According to r2SCAN+rVV10, As2Se5 (Cc) has a cell volume per atom of 29.4 Å^3/atom.
Experimentally, Ba2Hg (I4/mmm) has a volume of 44.66 Å³/atom (diffraction). At the GGA-PBEsol level, Ba2Hg (No. 139) shows a cell volume per atom of 42.5 Å^3/atom.
According to r²SCAN, PrNi4B (P6/mmm) has a cell volume per atom of 12.8 Å^3/atom.
According to r²SCAN, CaHf3Pt3CuSn3Sb (No. 160) has a cell volume per atom of 21.5 Å^3/atom.
At the r²SCAN level, Hf2Ir5Be2In (No. 127) shows a cell volume per atom of 14.5 Å^3/atom.
At the r²SCAN level, Ta2ReMn (No. 225) shows a cell volume per atom of 15.3 Å^3/atom.
Experimentally, RuAs2 (Pnnm) has a volume of 16.61 Å³/atom (diffraction). At the r²SCAN level, marcasite-type RuAs2 (Pnnm) shows a cell volume per atom of 16.9 Å^3/atom.
According to r2SCAN+rVV10, Y2Bi3Te (No. 129) has a cell volume per atom of 29.8 Å^3/atom.
According to r²SCAN, Zn2GeSiAs4 (No. 82) has a cell volume per atom of 22.0 Å^3/atom.
At the r2SCAN+rVV10 level, Lu2PSe (No. 123) shows a cell volume per atom of 21.2 Å^3/atom.
At the GGA-PBEsol level, Nb2Zn3Al3 (No. 47) shows a cell volume per atom of 15.0 Å^3/atom.
According to r²SCAN, ZnAl2SnN4 (P-42m) has a cell volume per atom of 11.8 Å^3/atom.